Si3C2 in Cm, biaxial ε_∥ = -1.6%, (001) plane by PET-OMAD-S (machine-learned potential) => lowest Γ-point phonon frequency excluding acoustic modes (imaginary reported as negative) 151.3 cm⁻¹
Ir4Co in R-3m by PBEsol => lowest Γ-point phonon frequency excluding acoustic modes (imaginary reported as negative) 72.87 cm⁻¹
Pb5Si3 in Amm2 by r2SCAN+SOC => cell volume per atom 32.2 Å³ per atom
LiInSeS in I212121 by PBEsol => bulk modulus B_0 36 GPa
Ta3TiV2C6 in P4mm by PET-OMat-S (machine-learned potential) (remark: without LO-TO splitting) => highest-frequency Γ mode without LO–TO splitting 703 cm⁻¹
gamma'-molybdenum monocarbide, under 12 GPa by PET-OMat-S (machine-learned potential) => cell volume per atom 10.1 Å³ per atom
Fe2Pd3Ag in P4/mmm by PBEsol => cell volume per atom 14.0 Å³ per atom
RbAgZnS2 in C2/c by PBEsol (remark: doubtful) => static ε_r 13.5
Mg3ZnO4 in Pm-3m, -4.5% strain applied along the [111] axis by G0W0+BSE => refractive index at 589 nm including excitonic effects 1.805
tin monoselenide (SnSe) in Fmm2, under 3 GPa by r2SCAN+rVV10 => cell volume per atom 26.2 Å³ per atom [observed: SnSe (Fm-3m) at ambient pressure: volume = 27.27 Å³/atom (diffraction)]
AlB2-type yttrium diboride in P6/mmm by r2SCAN => cell volume per atom 12.1 Å³ per atom [observed: volume = 11.98 Å³/atom (diffraction)]
TaW2CN2 in Amm2 by r2SCAN => density of states within about 0.2 eV of the Fermi energy 0.342 states/eV per atom, ħω_p (directional average) 4.308 eV, orientationally averaged ρλ figure of merit 12.81 10⁻¹⁶ Ω m²